Computed values

| Compound | Space group | System | observed | Theory | Remark | Highest-frequency Γ mode without LO–TO splitting [cm^-1] |
|---|---|---|---|---|---|---|
| cubic CsK2P | Fm-3m | - | - | AM05 | without LO-TO splitting | 124 |
| InTe | Fm-3m | at 6 GPa | - | GGA-PBEsol | without LO-TO splitting | 118 |
| cubic LaPt2 | Fd-3m | cell parameters taken from YPt2 | - | GGA-PBEsol | without LO-TO splitting | 241 |
| tetragonal Ti2RuAl5 | P4/mmm | - | - | GGA-PBEsol | without LO-TO splitting | 352 |
| α-Ti | P63/mmc | +0.8% biaxial strain in the (0001) plane | - | WC | without LO-TO splitting | 199 |
| alpha-Sn | Fd-3m | at 2 GPa | Sn (diamond cubic (alpha-Sn), Fd-3m): highest zone-centre phonon = 198 cm⁻¹ (film, 300 K, Raman spectroscopy) | GGA-PBEsol | without LO-TO splitting | 193 |
| cubic TiNi2Sn | Fm-3m | - | - | GGA-PBEsol | without LO-TO splitting | 217 |
| rhombohedral In2PAs | R-3m | - | - | GFN1-xTB (tight binding) | without LO-TO splitting | 284 |
| tetragonal LaCuAs2 | P4/nmm | - | - | PET-OMAD-S (machine-learned potential) | without LO-TO splitting | 200 |
| hexagonal close-packed lutetium | - | under uniaxial strain of +2% in the [0001] direction, other dimensions fixed | - | PET-OMAD-S (machine-learned potential) | without LO-TO splitting | 104 |
| tetragonal MoTaW2 | P4mm | - | - | EAM (force field) | without LO-TO splitting | 219 |
| trigonal ScAlN2 | P3m1 | -1.2% (0001) biaxial strain | - | GGA-PBEsol | without LO-TO splitting | 675 |
| cuprite (copper(I) oxide) | - | under an applied pressure of 12 GPa | Cu2O (cuprite, Pn-3m) at ambient pressure: highest zone-centre phonon = 605 cm⁻¹ (single crystal, infrared reflectance with Kramers-Kronig transformation) | GGA-PBEsol | without LO-TO splitting | 741 |
| trigonal AgCuAl | P3m1 | - | - | GGA-PBEsol | without LO-TO splitting | 295 |
| wurtzite boron phosphide | P63mc | under an applied pressure of 3 GPa | BP (zinc blende, F-43m) at ambient pressure: highest zone-centre phonon = 794 cm⁻¹ (300 K, Raman scattering) | GGA-PBEsol | without LO-TO splitting | 821 |
| cubic LiMgAgSn | F-43m | - | - | GGA-PBEsol | without LO-TO splitting | 305 |
| perovskite potassium zinc fluoride | - | under an applied pressure of 6 GPa | KZnF3 (Pm-3m) at ambient pressure: highest zone-centre phonon = 408.1 cm⁻¹ (single crystal, infrared reflectivity at room temperature) | GGA-PBEsol | without LO-TO splitting | 494 |
| rhombohedral PtSnO2 | R-3m | - | - | PET-OMat-S (machine-learned potential) | without LO-TO splitting | 477 |
| cubic AgZn | Fd-3m | - | - | GGA-PBEsol | without LO-TO splitting | 166 |
| trigonal YScInN3 | P3m1 | - | - | PET-OMAD-S (machine-learned potential) | without LO-TO splitting | 600 |
| hexagonal SiC (silicon carbide) | P-6m2 | -1% (0001) biaxial strain | unstrained SiC (3-layer polytype, F-43m): highest zone-centre phonon = 795 cm⁻¹ (Raman) | rev-vdW-DF2 | without LO-TO splitting | 1037 |
| TiAgCuAl | P4mm | - | - | GGA-PBEsol | without LO-TO splitting | 309 |
| tetragonal LaRuGa | P4/nmm | - | - | r2SCAN meta-GGA | without LO-TO splitting | 229 |
| hexagonal LiNbO2 (lithium niobite) | P63/mmc | - | - | GGA-PBEsol | without LO-TO splitting | 706 |
| tetragonal Ti2RhCu | P4mm | - | - | PET-OMat-S (machine-learned potential) | without LO-TO splitting | 289 |
| LiPN2 | I-42d | at 20 GPa | - | GGA-PBEsol | without LO-TO splitting | 1094 |
| TiSi2C3 | P3m1 | -1.5% biaxial strain in the (0001) plane | - | GGA-PBEsol | without LO-TO splitting | 831 |
| tetragonal BeZnS2 | P-4m2 | - | - | GGA-PBEsol | without LO-TO splitting | 566 |
| hexagonal Ti2Sn | P63/mmc | - | - | PET-OMAD-S (machine-learned potential) | without LO-TO splitting | 289 |
| trigonal YInN2 | P3m1 | - | - | MACE-MPA-0 (machine-learned potential) | without LO-TO splitting | 480 |
| rhombohedral ScYAl2N4 | R3m | - | - | PET-OMat-S (machine-learned potential) | without LO-TO splitting | 685 |
| cubic TaNbAl2 | Fm-3m | - | - | PET-OMat-S (machine-learned potential) | without LO-TO splitting | 291 |